With HSE06+D3, we obtain for Th₂KS₄Cl (space group I4/mcm) a net magnetization of 0.00 μB/atom.
With PBE, we obtain for IrTa₂B₂ (space group P4/mbm) a formation energy per atom of -0.70 eV atom⁻¹.
Calculations on hexagonal Ge₂Sb₂Te₅ (space group P3̄m1) with rev-vdW-DF2 yield a net magnetization of 0.00 μB/atom.
Calculations on CoWP₂ (space group P6₃/mmc) with r2SCAN yield a density ρ of 9.68 g/cm3, an E_hull (compound itself excluded from the hull) of -33 meV per atom, a cohesive energy of the solid of 5.37 eV atom⁻¹ and a N(EF) of 0.47 per eV per atom.
Calculations on HgCl₂ (space group Pnma) with r2SCAN+D4 yield a net magnetization of 0.00 μB/atom.
With r2SCAN, we obtain for KPbTaTcO6 (space group F-43m) a largest atomic magnetic moment of 1.59 μB, a μ0M of 0.00 T and a min(E_non-FM) − EFM of -114 meV per magnetic atom.
With AFQMC on cohesion (with the RPA's size correction), we obtain for AlSbSiO₆ (space group P312) an AFQMC cohesive energy of 5.55 eV atom⁻¹ and a fraction of the cohesive energy due to electron correlation of 39 %.
With GW (G0W0@HSE06), we obtain for SnPtPrLi (space group F4̄3m) (start: HSE06) (remark: 4f levels left out) a calculated energy band gap of 0.90 eV.
Calculations on Mg₂BaF₆ (space group Fd3̄m) with DD-r2SCANH with spin-orbit coupling yield a calculated energy band gap of 11.68 eV.
With r2SCAN+rVV10, we obtain for Be₄CaBaN₄ (space group P4/mcc) a formation energy per atom of -1.21 eV atom⁻¹.
With r2SCAN, we obtain for LiNaO (space group P2₁3) a formation energy per atom of -1.63 eV atom⁻¹.
Calculations on PtNaKTe₂ (space group Pmmn) with HSE06 yield a calculated lowest direct bandgap of 1.89 eV.
With r2SCAN+rVV10, we obtain for SnInAgSe₄ (space group I4̄) a V/N of 28.4 Å³ per atom.
With PBE, we obtain for EuNa₄Si₂Te₆ (space group C2/m) a formation energy per atom of -0.77 eV atom⁻¹.
With r2SCAN, we obtain for InPdLi₂ (space group F4̄3m) a formation energy per atom of -0.52 eV atom⁻¹.
With r2SCAN+U+rVV10, we obtain for Mn₅K₂Cl₁₂ (space group C2/m) a formation energy per atom of -1.76 eV atom⁻¹.
With r2SCAN+D4, we obtain for Sb₂O₃ (space group R3m) a formation energy per atom of -1.28 eV atom⁻¹. When Sb4O6 (senarmontite, cubic, Fd-3m) is measured, the formation enthalpy is -336.8 kcal/mol, or -1.461 eV/atom (298 K).
Calculations on Pd3Se4Cl2 (space group C2/m) with HSE06 yield a calculated lowest direct bandgap of 1.46 eV.
Calculations on RbFeS₂O₈ (space group P3̄) with HSE06 yield a HSE06 band gap reduction on ferromagnetic spin alignment of 0.03 eV and a HSE06 energy gap of the FM spin configuration of 3.69 eV.
With r2SCAN, we obtain for HfCdF₆ (space group Fm3̄m) a calculated energy band gap of 6.67 eV.
With r2SCAN, we obtain for Pd₂KRbF₆ (space group Pmn2₁) a net magnetization of 0.00 μB/atom.
With PBE, we obtain for LaBr₂ (space group I4/mmm) a V/N of 34.5 Å³ per atom. Experimentally, LaBr2 (P63/mmc) has a volume of 33.71 Å³/atom (diffraction).
With r2SCAN, we obtain for PtTlF₆ (space group R3̄) a formation energy per atom of -1.69 eV atom⁻¹.
With r2SCAN+rVV10, we obtain for HgAu₃ (space group R3̄m) a formation energy per atom of 0.05 eV atom⁻¹. Experiment gives HgAu3 (phase not stated) a formation enthalpy of -2.5 kJ/mol.
Calculations on HgK₆Cl₈ (space group Fm3̄m) with r2SCAN+rVV10 yield a density ρ of 2.53 g/cm3, an E_hull (compound itself excluded from the hull) of 19 meV per atom and a cohesive energy of the solid of 3.11 eV atom⁻¹.
Calculations on hexagonal Y2O2S (space group P-3m1) with PBE yield a V/N of 16.6 Å³ per atom.
With r2SCAN, we obtain for ZnCoGe (space group P4/nmm) an E_hull (compound itself excluded from the hull) of 36 meV per atom.
Calculations on KTe (space group I4/mcm) with r2SCAN yield a calculated energy band gap of 0.00 eV.
With r2SCAN+rVV10, we obtain for PbFCl-type BaIF a shear modulus of elasticity of 18 GPa and a Young modulus of 47 GPa.
With r2SCAN+rVV10, we obtain for Ta₂NiSe₄ (space group P3m1) a density ρ of 8.88 g/cm3, a cohesive energy of the solid of 5.37 eV atom⁻¹ and a N(EF) of 0.665 per eV per atom.
With r2SCAN, we obtain for Ga₂Fe₈C (space group Cmmm) a formation energy per atom of 0.01 eV atom⁻¹.
Calculations on AgTl₂AsSe₄ (space group I4̄2m) with r2SCAN+rVV10 yield a formation energy per atom of -0.25 eV atom⁻¹.